crystal & symmetry & case & functional & remark & result & experiment \\
\hline
Ge$_{2}$SbS$_{2}$I$_{3}$ & Cmcm & P = 2 GPa & rev-vdW-DF2 & - & computed band gap 0.71 eV & - \\
Sn4GeSi3 & Pm & -3% uniaxial strain along [010] & PET-OMAD-S (machine-learned potential) & - & cell volume per atom 26.8 A^3/atom & - \\
WSi$_{2}$ & P6/mmm & - & r²SCAN & - & cell volume per atom 13.7 A^3/atom & WSi2 (I4/mmm): volume = 13.48 Å³/atom (diffraction) \\
WNbO$_{4}$ & Cmmm & uniaxial strain ∥ [100]: -0.8% & PBE & - & longest Nb bond length in the first coordination shell 2.076 angstrom; average Poisson strain 0.152 % & - \\
Al$_{6}$PAs$_{5}$ & Cm & - & PET-MAD-S 1.6 (machine-learned potential) & - & lowest Γ-point phonon frequency excluding acoustic modes (imaginary reported as negative) 75.57 cm-1 & - \\
ordered K$_{0.5}$Li$_{0.5}$HSe & P-4m2 & - & r²SCAN & - & electron effective mass m* 0.41 m_e & - \\
InGaAsP & Pmm2 & - & HSEsol & - & computed min. direct gap 1.062 eV & - \\
TiAgS$_{2}$ & R3m & - & PBE & - & cell volume per atom 17.8 A^3/atom & - \\
Sn$_{2}$SrPbO$_{6}$ & Fm-3m & - & PBE & - & Poisson's ratio (Voigt–Reuss–Hill average) 0.257; longitudinal wave velocity of the polycrystalline aggregate 5.878 km s⁻¹; aggregate shear-wave velocity V$_{S}$ 3.363 km s⁻¹; Θ$_{D}$ (elastic) 463.0 K & - \\
TaSbBr & R3m & P = 1 GPa & optB88-vdW & - & DOS within ~0.2 eV of E$_{F}$ 0.640 states/eV per atom & - \\
ordered HfVSi$_{1.5}$Ge$_{0.5}$ & Pm & same cell size and shape as Hf$_{2}$Ti$_{2}$Si$_{3}$Ge & PBE & - & DOS within ~0.2 eV of E$_{F}$ 0.719 states/eV per atom & - \\
Ge3Si3N8 & P-6 & -1.5% biaxial strain in the (0001) plane & PBEsol & doubtful & directionally averaged hole effective mass (harmonic mean) 1.351 m_e; ΔE vs. the undeformed cell 7.766 meV/atom & - \\
antiperovskite ZnMn$_{3}$C & - & non-spin-polarized & LAK & - & DOS within ~0.4 eV of E$_{F}$ 1.154 states/eV per atom & - \\
PbBaGe$_{2}$O$_{6}$ & P4/mmm & - & SCAN & doubtful & DOS within ~0.2 eV of E$_{F}$ 0.011 states/eV per atom & - \\
Mo$_{2}$WTaSe$_{8}$ & P3m1 & (0001) in-plane biaxial strain of +2%, no out-of-plane cell relaxation & GFN1-xTB (tight binding) & - & computed band gap 0.00 eV & - \\
BiGaCu$_{6}$ & P-6m2 & biaxial ε$_{∥}$ = +1%, (0001) plane & LAK & - & computed band gap 0.00 eV & - \\
ferroelectric orthorhombic ZrO$_{2}$ & - & biaxial ε$_{∥}$ = +2%, (100) plane & HSE06 & - & computed band gap 5.35 eV & unstrained ZrO2 (phase not stated): band gap = 5.8 eV \\
Al$_{4}$NiPt$_{3}$ & R3 & biaxial ε$_{∥}$ = -0.5%, (0001) plane & rev-vdW-DF2 & - & DOS within ~0.2 eV of E$_{F}$ 0.184 states/eV per atom & - \\
InGaScAlO6 & Cm & -0.75% biaxial strain in the (001) plane & PBE & - & cell volume per atom 12.1 A^3/atom & - \\
LaAuO2 & R-3m & at 10 GPa & PBEsol & - & a-axis length 3.730 angstrom; lattice constant c 17.41 angstrom; mass per unit volume 8.739 g/cm^3; average nearest-neighbor distance ⟨d$_{NN}$⟩ 2.054 angstrom; mean distance between the gold site and the 2 closest atoms 1.955 angstrom & - \\
luzonite Al$_{0.25}$Ga$_{0.75}$As & - & - & vdW-DF-C09 & without LO-TO splitting & maximum zone-center phonon frequency (no LO-TO splitting) 356 cm-1 & - \\
SbGa$_{3}$Al$_{2}$N$_{6}$ & P3m1 & - & PET-OMAD-S (machine-learned potential) & without LO-TO splitting & maximum zone-center phonon frequency (no LO-TO splitting) 741 cm-1 & - \\
PtSb$_{2}$ & Pa-3 & same cell size and shape as AuSb$_{2}$ & PBE & - & average nearest-neighbor distance ⟨d$_{NN}$⟩ 2.813 angstrom; mean distance between the platinum site and the 6 closest atoms 2.813 angstrom & - \\
orthorhombic perovskite TaNaO$_{3}$ & Pnma & under uniaxial strain of +2% in the [001] direction, other dimensions fixed & PBE & - & average nearest-neighbor distance ⟨d$_{NN}$⟩ 2.100 angstrom; smallest first-neighbour distance of tantalum 1.994 angstrom; longest Ta bond length in the first coordination shell 2.009 angstrom & - \\